r²SCAN+rVV10 predicts that BaMgCl4 [I41/a, #88] has a volume of 28.2 Å3/atom. DFT-r2SCAN predicts that Ba2Cd17 [R-3m, #166] has a volume of 24.2 Å3/atom. DFT-r2SCAN predicts that Cs2CuBeF6 [Pc, #7] has a volume of 18.8 Å3/atom. DFT-r2SCAN predicts that Na3AlP2 [Ibam, #72] has a volume of 22.2 Å3/atom. Experiment gives Na3AlP2 (Ibam) a volume of 22.63 Å³/atom (diffraction). r²SCAN+U+rVV10 gives Tl3CrBrCl4 [I4/mcm] a volume of 28.4 Å3/atom. r²SCAN+rVV10 gives Ta2Te [P4/mmm, #123] a volume of 21.6 Å3/atom. r²SCAN+rVV10 gives Cs2PtP2 [Cmcm] a volume of 31.2 Å3/atom. DFT-r2SCAN predicts that TlGeCl3 [P63mc] (no spin) has a volume of 48.1 Å3/atom.